Simulation summary

Crystal; Space group; System; Method; Mean atomic volume [Å³ per atom]; expt.
Ta₂Zr₃CN₄; Amm2; -; PET-OMat-S (machine-learned potential); 12; -
gallium monosulfide; I4/mcm; at a pressure of 2 GPa; PET-OMat-S (machine-learned potential); 20; GaS (P63/mmc) at ambient pressure: volume 21.57 Å³/atom (diffraction)
AlCu; P-6m2; -1% uniaxial strain along [1-100]; GGA-PBEsol; 13; unstrained AlCu (C2/m): volume 14.03 Å³/atom (diffraction)
MgPbZnS₃; Imm2; at a pressure of 6 GPa; MACE-MPA-0+D3(BJ) (machine-learned potential); 18; -
TiTaC₂; R3̄m; -; GGA-PBE; 11; -
infinite-layer CaCuO₂; -; -; LDA; 11; -
HfTi₃Si₄; P2₁/m; P21/m ordering, 40% unlike pairs; LDA; 15; -
RuNbO₄; Cmmm; -2.4% strain applied along the [010] axis; GGA-PBEsol; 11; -
L12 TiPd₃; -; -; GGA-PBEsol; 14; volume 13.94 Å³/atom (diffraction)
As₃InS₃Se₃; R3m; -; LDA; 21; -
magnesium metastannate; C2/m; -; rigid-ion Morse (force field); 12; -
Ge₃Si₃N₈; R3; +0.75% (0001) biaxial strain; GGA-PBE; 11; -